Benchmark for C6H8ClN3O5 (P-1)

Volume: calculated: r²SCAN+rVV10 9.61 Å³/atom | lab: 10.70 Å³/atom (298 K, diffraction)